DFT results

Calculations on Al$_5$In$_2$P$_3$Sb$_4$ in #160 with vdW-DF3-opt2 yield a calculated energy gap of 0.00 eV.
Calculations on hcp Ag in #194 with DFT (PBEsol) yield an average DOS within approximately ±0.4 eV of the Fermi level of 0.276 states/eV per atom, a direction-averaged Drude plasma frequency of 9.049 eV, an ab-plane unscreened plasma frequency of 9.030 eV, a ħω_p,c of 9.089 eV, a ρ × λ (directional average) of 8.212 10⁻¹⁶ Ω m² and a basal-plane ρλ of 8.003 10⁻¹⁶ Ω m². In the lab, Ag (Fm-3m) shows a plasma energy of 9 eV (approximate, Drude plasma energy) and a plasma energy of 9.2 eV (Drude fit with constant interband permittivity).
Calculations on Al$_2$GaN$_4$Sc in #156 with DFT (PBEsol) yield a Debye temperature (elastic) of 652.1 K.
With DFT (PBEsol), we obtain for Al$_2$NP in #156 (at 1.5 GPa) a softest optical mode frequency at q = 0 (negative if unstable) of 60.07 cm-1.
Calculations on P$_2$Pd$_2$Ta in #164 with r²SCAN+rVV10 yield a calculated energy gap of 0.00 eV.
Calculations on Al$_3$GaLa in #107 with hybrid DFT (HSE06) yield a softest optical mode frequency at q = 0 (negative if unstable) of 97.44 cm-1.
Calculations on BN in #216 with DFT (r2SCAN) yield a mean atomic volume of 5.9 Å^3/atom. As measured, it has a volume of 5.91 Å³/atom (diffraction).
With hybrid DFT (HSE06), we obtain for NiPd3Zn4As4 in P-43m an average DOS within approximately ±0.4 eV of the Fermi level of 0.260 states/eV per atom and a highest Γ-point phonon frequency of the simulation cell of 230.4 cm-1.